DFT results

Formula & Space group & Case & Functional & Cell volume per atom [Å^3/atom] & measured \\
\hline
TiSiO4 & P63mc & - & GAM & 20.6 & - \\
AlSc$_{2}$Y$_{3}$N$_{6}$ & P4/mmm, No. 123 & - & DFT (r2SCAN) & 12.8 & - \\
rock-salt InN & - & - & PET-OMat-S (machine-learned potential) & 13.1 & InN (P63mc): volume 15.39 Å³/atom (diffraction) \\
GaZnIr$_{2}$ & P4/mmm, No. 123 & - & DFT (PBEsol) & 13.5 & - \\
Ru$_{2}$ZrSi & Fm$\bar{3}$m, No. 225 & under an applied pressure of 3 GPa & DFT (r2SCAN) & 14.6 & - \\
anti-ReO3 Cu$_{3}$N & - & uniaxial strain ε = +1.5% along [111] & AM05 & 13.5 & unstrained Cu3N (Pm-3m): volume 13.87 Å³/atom (diffraction) \\
Al$_{3}$Hf & Pm$\bar{3}$m, No. 221 & under an applied pressure of 12 GPa & DFT (r2SCAN) & 15.3 & - \\
ordered ScTe$_{0.5}$S$_{0.5}$ & R3m, No. 160 & (11$\bar{2}$0) biaxial strain, ε = +1% & vdW-DF & 22.7 & - \\